First-principles data

| compound | symmetry | case | measured | functional | remark | result |
|---|---|---|---|---|---|---|
| Ca4Bi2O9 | No. 165 | - | - | r2SCANh | without LO-TO splitting | top optical phonon 624 cm-1 |
| α-Na2PtO3 | C2/c | - | - | r²SCAN | - | bulk modulus 110 GPa |
| Zr6N5 | No. 12 | - | - | phonons alone in r2SCAN, at 300 K | - | mean free path of electrons at 300 K in r2SCAN, with any correction for spin-orbit coupling 4.2 nm; phonon-limited resistivity at 300 K 42.47 μΩ cm |
| Zn2Te3O8 | C2/c | (201) surface | - | r²SCAN | - | surface energy 0.40 J/m2 |
| AgZn2GaSe4 | No. 121 | - | - | r²SCAN | - | lattice thermal conductivity in its best direction at 300 K by the Boltzmann equation in r2SCAN 3.14 W/(m K) |
| Ta3Mn2 | No. 123 | - | - | r2SCAN+DMFT at 600 K with a fixed double counting, paramagnetic, with an assumed rate for phonons | with mostly assumed scattering | resistivity at 600 K by DMFT 34 μΩ cm; paramagnet's Seebeck coefficient at 600 K by DMFT 9 μV/K |
| Pa3Al | No. 139 | - | - | r²SCAN | - | bulk modulus 99 GPa |
| cubic perovskite SrTiO3 | - | - | volume = 11.85 Å³/atom (diffraction) | r²SCAN | - | volume 11.9 Å³/atom |
| Cu2SiSe3 | No. 9 | - | - | B3LYP | - | calculated band gap 1.55 eV |
| Sn5Te6 | C2/m | temperature: 300 | - | Boltzmann equation in the hybrid HSE06 | without scattering by electrons; metallic, and in good metals electrons carry most of the heat; the lattice part leaves out scattering by electrons, so may be too high | mean lattice thermal conductivity in HSE06 at 300 K 1.03 W/(m K); lattice thermal conductivity in its worst direction at 300 K by the Boltzmann equation in HSE06 0.86 W/(m K); ratio of the best direction's lattice thermal conductivity to the worst's at 300 K by the Boltzmann equation in HSE06 1.51 |
| YTa2N4 | No. 63 | - | - | phonons alone in PBEsol, at 300 K | - | mean free path of electrons at 300 K 2.7 nm |
| Hf2TiC3 | No. 164 | - | - | r²SCAN | - | volume 11.8 Å³/atom |
| CuBe2GaSe4 | No. 121 | - | - | r2SCAN+rVV10 | - | density 5.05 g/cm³; energy above competing phases 25 meV/atom; cohesive energy 3.94 eV/atom |
| Sb3AsTe6(10-2) | No. 11 | - | - | r2SCAN+D4 | - | surface energy 0.15 J/m2 |
| CaSn4Te5 | No. 71 | - | - | r2SCAN+rVV10 | - | density 6.00 g/cm³; energy above competing phases 19 meV/atom; cohesive energy 3.45 eV/atom |
| Li7SbO6 | R3 | - | - | r2SCANh | - | calculated least direct gap 5.71 eV; density 3.48 g/cm³; energy above competing phases 24 meV/atom |
| KPO3 | Pnma | - | volume = 17.11 Å³/atom (diffraction) | HSE06 | - | volume 16.7 Å³/atom |
| NiRh3 | No. 194 | - | - | r²SCAN | - | energy of formation 0.03 eV/atom |
| Bi2GeO5 | Cmc21 | - | - | Boltzmann equation in r2SCAN | - | share of the lattice thermal conductivity that is tunnelling between modes at 300 K by the Boltzmann equation in r2SCAN 26.46 %; ratio of the best direction's lattice thermal conductivity to the worst's at 300 K by the Boltzmann equation in r2SCAN 1.77; lattice thermal conductivity in r2SCAN at 300 K in the worst direction 1.07 W/(m K); mean width of the phonons, as a share of their frequency, at 300 K by the Boltzmann equation in r2SCAN 4.68 %; mean lattice thermal conductivity at 300 K by the Boltzmann equation in r2SCAN 1.47 W/(m K) |
| Zr3RhO(001) | No. 63 | - | - | r2SCAN+rVV10 | - | work function 3.18 eV |
| V5GaC2 | No. 71 | - | - | r²SCAN | - | volume 11.3 Å³/atom |
| chalcopyrite MgGeAs2 | - | - | - | at 0 K, r2SCAN+rVV10 | - | largest clamped Pockels coefficient r 4.72 pm/V; clamped n³r in the best direction 147.4 pm/V; largest clamped n³r over the permittivity along the field 12.32 pm/V |
| Mg3ZnS4 | No. 215 | - | - | r²SCAN | without LO-TO splitting | top optical phonon 346 cm-1 |
| orthorhombic MgGeN2 | Pna21 | - | - | Boltzmann equation in r2SCAN | - | share of the lattice thermal conductivity that is tunnelling between modes at 300 K by the Boltzmann equation in r2SCAN 0.00 %; ratio of the best direction's lattice thermal conductivity to the worst's at 300 K by the Boltzmann equation in r2SCAN 1.08; lattice thermal conductivity in its worst direction at 300 K by the Boltzmann equation in r2SCAN 62.58 W/(m K); mean width of the phonons, as a share of their frequency, in r2SCAN at 300 K 0.4 %; mean lattice thermal conductivity in r2SCAN at 300 K 65.4 W/(m K) |
| Sr2Y3Te6(001) | No. 12 | - | - | r2SCAN+rVV10 | - | surface energy 0.69 J/m2 |
| CaZrMn4Si4 | No. 123 | - | - | r²SCAN | - | shear modulus 83 GPa; Young's modulus 205 GPa |
| Li2Cd5O5(102) | No. 12 | - | - | r²SCAN | - | surface energy 0.67 J/m2 |
| MgCr2Se4 | Fd-3m | (311) surface | - | r²SCAN | may be polar | surface energy 0.77 J/m2 |
| AgHg2GaS4 | No. 121 | - | - | r2SCAN+rVV10 | - | bulk modulus 66 GPa |
| NiTiTeO6 | P312 | (0001) surface | - | r2SCAN+U | - | surface energy 0.68 J/m2 |
| AgMg2InS4 | No. 8 | temperature: 300, mass of: Mg, mass: 112.0 | - | Boltzmann equation in r2SCAN+rVV10, with Mg's mass set to 112 | - | share of the lattice thermal conductivity that is tunnelling between modes at 300 K by the Boltzmann equation in r2SCAN, with one element's mass changed 8.93 %; share of the heat-carrying phonons' scattering that is by four-phonon collisions at 300 K by the Boltzmann equation in r2SCAN, with one element's mass changed 32.5 %; free path beyond which half of the heat is carried at 300 K by the Boltzmann equation in r2SCAN, with one element's mass changed 6.1 nm; lattice thermal conductivity along a at 300 K by the Boltzmann equation in r2SCAN, with one element's mass changed 1.02 W/(m K); lattice thermal conductivity along b at 300 K by the Boltzmann equation in r2SCAN, with one element's mass changed 1.73 W/(m K); lattice thermal conductivity along c at 300 K by the Boltzmann equation in r2SCAN, with one element's mass changed 1.05 W/(m K) |
| BiOS | No. 64 | - | - | r2SCAN+rVV10 | - | net moment 0.00 μB/atom |